Simulation summary

Q: What does r2SCAN give for sperrylite (platinum diarsenide)?
A: The calculated largest gap near E_F is 0.398 eV and the calculated E_LUMO − E_HOMO is 0.398 eV.
Experimentally, PtAs2 (Pa-3) has a band gap of 0.5 eV.

Task: estimate the HSE03 result for silicon(IV) oxide (SiO2) (space group #33).
Answer: calculated lowest direct band-gap energy E_dir 7.150 eV
In the lab, SiO2 (P42/mnm) shows an optical gap of 8.75 eV (single crystal, 290 K, optical absorption threshold).

Task: estimate the PBE result for aluminium arsenide (AlAs).
Answer: total (electronic + ionic) dielectric constant 11.6
Measurements on it find a static permittivity of 10.06 (zincblende).

Q: What does PBE give for a TaNbC(11-20) slab (space group #156) (6.3 Å thick layer)?
A: The mean nearest-neighbour distance is 2.117 Å, the slab thickness between the outermost nuclei is 4.580 Å and the minimum interatomic distance is 2.083 Å.